DFT results

[r2SCAN meta-GGA] IrMnCaGe2 (space group I-4m2, no. 119): average volume per atom = 18 Å3/atom
[PET-OMAD-S (machine-learned potential)] AlZnSbTe (space group R3m, no. 160): average volume per atom = 29 Å3/atom
[GGA-PBEsol] BiAgCa (space group P63mc, no. 186): average volume per atom = 26 Å3/atom
[HSE06 hybrid DFT] Rb4CsBr5 (space group I4/mmm, no. 139): average volume per atom = 44 Å3/atom
[PET-OMAD-S (machine-learned potential)] GaRhLa (space group P63/mmc, no. 194) (remark: doubtful: it relaxed to a cell whose proportions differ from the given one's by over 8%): average volume per atom = 21 Å3/atom
[SCAN] galaxite (manganese aluminate) (remark: not the ground state): average volume per atom = 10 Å3/atom
[SevenNet-0 (machine-learned potential)] Pd2Pt6In (space group Imm2): average volume per atom = 16 Å3/atom
[GGA-PBEsol] Ag2CaLi2As2 (space group R-3m, no. 166): average volume per atom = 18 Å3/atom
[GGA-PBEsol] TaTiSi (space group I4/mmm, no. 139): average volume per atom = 16 Å3/atom
[GGA-PBEsol] Cs3ClBr2 (space group P-3m1, no. 164): average volume per atom = 45 Å3/atom
[MACE-MPA-0 (machine-learned potential)] Ir2Ti (space group Pnma, no. 62): average volume per atom = 15 Å3/atom
[PET-MAD-S 1.6 (machine-learned potential)] barium magnesium fluoride (BaMgF4) (space group Cmc21, no. 36): average volume per atom = 14 Å3/atom [experiment: volume 14.50 Å³/atom (200 K, diffraction)]
[GGA-PBEsol] RhAs (space group Pnma): average volume per atom = 15 Å3/atom [experiment: volume 15.09 Å³/atom (diffraction)]
[PET-MAD-S 1.6 (machine-learned potential)] GaCdZnAgTe4 (space group Pm, no. 6): average volume per atom = 32 Å3/atom
[r2SCAN meta-GGA] MnNi6Cd (space group P4/mmm): average volume per atom = 12 Å3/atom
[SCAN+rVV10] Z-phase CrTaN (space group P4/nmm, no. 129): average volume per atom = 11 Å3/atom
[EAM (force field)] ZrNi (space group I4/mmm, no. 139) (remark: doubtful): average volume per atom = 16 Å3/atom [experiment: ZrNi (Cmcm): volume 16.65 Å³/atom (diffraction)]
[MACE-MPA-0 (machine-learned potential)] GaAgCa2N (space group P21/m, no. 11): average volume per atom = 20 Å3/atom
[rigid-ion Morse (force field)] cubic perovskite strontium titanate: average volume per atom = 12 Å3/atom [experiment: volume 11.91 Å³/atom (diffraction)]
[GGA-PBEsol] Cd8Mg2S6Te3Se (space group Pm, no. 6): average volume per atom = 27 Å3/atom
[r2SCAN+SOC] Zn6Rh3Ta2Hf (space group Cmm2, no. 35): average volume per atom = 15 Å3/atom
[r2SCAN meta-GGA] Fe3Mn (space group P63/mmc, no. 194): average volume per atom = 13 Å3/atom
[r2SCAN meta-GGA] Pt2Ni3Si2 (space group C2/m): average volume per atom = 12 Å3/atom
[r2SCAN meta-GGA] CdZn5S2SeTe3 (space group Cm, no. 8): average volume per atom = 25 Å3/atom
[SevenNet-0 (machine-learned potential)] holmium orthovanadate (HoVO4) (space group I41/amd, no. 141): average volume per atom = 14 Å3/atom [experiment: volume 12.98 Å³/atom (diffraction)]
[rVV10] NbTa3Se8 (space group P-3m1, no. 164): average volume per atom = 23 Å3/atom
[PET-MAD-S 1.6 (machine-learned potential)] Ca3Ga4Si2 (space group C2/m): average volume per atom = 22 Å3/atom
[SevenNet-l3i5 (machine-learned potential)] Pd8WMoV2 (space group I4/mmm, no. 139): average volume per atom = 15 Å3/atom
[PET-OMat-S+D3(BJ) (machine-learned potential)] AgPt2Se3 (space group P-3m1, no. 164): average volume per atom = 20 Å3/atom
[GGA-PBEsol] NiHfP (space group Pnma, no. 62): average volume per atom = 13 Å3/atom
[r2SCAN meta-GGA] La5NS4 (space group R-3m, no. 166): average volume per atom = 24 Å3/atom
[r2SCAN meta-GGA] ZrYN2 (space group R-3m, no. 166): average volume per atom = 13 Å3/atom